Calculated properties

1. Al₃PAs₂ (space group No. 156): GFN1-xTB (tight binding) lowest zone-center optical phonon frequency (negative if imaginary) 36.93 cm^-1
2. GeZrSi₂O₈ (space group No. 82): DFT-PBEsol calculated energy gap 2.11 eV
3. As2Te3, sheet, +1.5% uniaxial strain along a shortest lattice vector, other dimensions held: DFT-PBEsol lowest zone-center optical phonon frequency (negative if imaginary) 37.20 cm^-1
4. AgCrSeTe (space group No. 160), +3% biaxial strain parallel to (0001): MS2 (remark: doubtful: it includes the strain energy of another functional's geometry) elastic strain energy 7.682 meV/atom
5. VCrH (space group Cm): DFT-PBE mean atomic volume 9.0 Å³/atom
6. BaSrZrTiO₆ (space group No. 25): DFT-r2SCAN calculated energy gap 2.81 eV
7. CaPbO₂ (space group No. 51): MACE-MPA-0 (machine-learned potential) E_f -2.04 eV per atom
8. SnGeS₂Se₂, freestanding sheet, uniaxial Δa/a_0 = -2%, with a the shortest lattice vector: MACE-MPA-0 (machine-learned potential) elastic strain energy 2.806 meV/atom, uniaxial membrane stress (negative in compression) -1.179 N/m
9. HfWO₅ (space group No. 38): SevenNet-0 (machine-learned potential) (remark: without LO-TO splitting) highest Γ-point phonon frequency 879 cm^-1
10. LuYAl₂O₆ (space group No. 51), ordered Pmma structure with 67% unlike-atom pairs: SevenNet-l3i5 (machine-learned potential) E_f -3.30 eV per atom
11. wurtzite CdSe (space group P63mc), +1.2% biaxial strain in the (0001) plane: PBE+D3(BJ) mean atomic volume 28.8 Å³/atom [observed: unstrained CdSe (P63mc): volume 28.05 Å³/atom (diffraction)]
12. Ti₃NiSi₄ (space group No. 6): DFT-PBE (remark: doubtful: it includes the strain energy of another functional's geometry) E_f -0.54 eV per atom